{"formula": "FeCo2Pd", "sg": "P4/mmm", "xc": "PET-OMat-S (machine-learned potential)", "c44 [GPa]": 115.3, "isotropic Poisson ratio (VRH)": 0.303, "isotropic aggregate V_P [km/s]": 5.371, "v_t (polycrystal) [km/s]": 2.856, "Debye temperature from elastic constants [K]": 411.1}
{"formula": "InGaO3", "sg": "Cm", "case": "-1.2% uniaxial strain along [010]", "xc": "PET-OMat-S (machine-learned potential)", "E(ε) − E(0) [meV per atom]": 1.068, "uniaxial stress σ (positive in tension) [GPa]": -2.241}
{"formula": "tetragonal BaTiO3", "sg": "P4mm", "xc": "AM05", "remark": "doubtful: it includes the strain energy of another functional's geometry", "E_f [eV per atom]": -3.1, "lab value": "formation enthalpy = -1659.8 kJ/mol (298 K)"}
{"formula": "Ba4Y2ScInSe10", "sg": "Cm", "xc": "DFT (r2SCAN)", "computed energy gap [eV]": 1.9}
{"formula": "AsNbO4", "sg": "P-1", "xc": "TPSS", "remark": "doubtful: it includes the strain energy of another functional's geometry", "E_f [eV per atom]": -1.9}
{"formula": "wurtzite aluminium nitride", "sg": "P6_3mc", "case": "-0.75% (0001) biaxial strain", "xc": "MEAM (force field)", "average volume per atom [Å^3/atom]": 10, "lab value": "unstrained AlN (P63mc): volume = 10.43 Å³/atom (diffraction)"}
{"formula": "In2AlP3", "sg": "I-4m2", "case": "cell parameters taken from In2AlAs3", "xc": "PW91", "effective mass of electrons [mₑ]": 0.04}
{"formula": "NbPtSe4", "sg": "P2/m", "xc": "PBE+D3(BJ)", "ρ [g/cm3]": 7.816, "avg. NN distance r_NN [Å]": 2.553, "unit-cell parameter a [Å]": 5.661, "lattice parameter b [Å]": 3.628, "c [Å]": 6.247, "∠(a, c) of the conventional cell [degrees]": 90.78}
{"formula": "bismuthyl chloride", "sg": "P4/nmm", "case": "cell parameters taken from YOCl", "xc": "HSE06@PBE", "computed energy gap [eV]": 3.7, "lab value": "unstrained BiOCl (P4/nmm): band gap = 3.22 eV"}
{"formula": "silicon(IV) oxide", "sg": "Ima2", "case": "-3.6% (001) biaxial strain", "xc": "DFT-PBEsol", "largest O–ligand distance in the first coordination shell [Å]": 1.626, "ε_⊥ (normal to the (001) plane) [%]": -0.167}
{"formula": "Hf7NbN8", "sg": "C2/m", "xc": "SevenNet-l3i5 (machine-learned potential)", "VRH shear modulus G [GPa]": 109.0, "E_Hill [GPa]": 288.5, "isotropic Poisson ratio (VRH)": 0.323, "isotropic aggregate V_P [km/s]": 5.666, "v_t (polycrystal) [km/s]": 2.895, "Debye temperature from elastic constants [K]": 426.5}
{"formula": "HfTiS4", "sg": "Cmmm", "xc": "MACE-MPA-0 (machine-learned potential)", "remark": "without LO-TO splitting", "highest optical phonon frequency at Γ [cm⁻¹]": 380}